Cd3ZnSe4 (P-43m) by DFT-PBE -> volume 28.1 Å^3/atom
TiGe2O6 (C2, No. 5) by MACE-MPA-0 (machine-learned potential) -> volume 16.3 Å^3/atom
elemental silicon-III by MACE-MPA-0 (machine-learned potential) -> volume 18.4 Å^3/atom; vs experiment: volume 18.26 Å³/atom (diffraction)
ordered Zr0.5Ti0.5O2 (Pmmm, No. 47) by DFT-PBE -> volume 11.9 Å^3/atom
zinc-blende Si0.5Ge0.5 by PET-OMat-S (machine-learned potential) -> volume 22.0 Å^3/atom
lanthanum mononitride (Fm-3m, No. 225) by DFT (LDA) -> volume 17.7 Å^3/atom; vs experiment: volume 18.62 Å³/atom (diffraction)
vanadium(II) sulfide (Pnma, No. 62) by SevenNet-0 (machine-learned potential) -> volume 13.5 Å^3/atom; vs experiment: volume 14.11 Å³/atom (diffraction)
neodymium hexaboride (Pm-3m, No. 221) by DFT-PBEsol -> volume 9.9 Å^3/atom; vs experiment: volume 10.05 Å³/atom (diffraction)